DFT results

Experimentally, bulk Ag2F (P-3m1) has a band gap of 0 eV (a metal, no gap). We ran DFT (LDA) on the (10-10) surface of Ag2F (P-3m1) (5.0 Å film) and found that its theoretical band gap is 0.00 eV.
When Mg2Ag5 (C2/m) is calculated with DFT-PBE, the density of states within about 0.2 eV of the Fermi level is 0.268 states/eV per atom.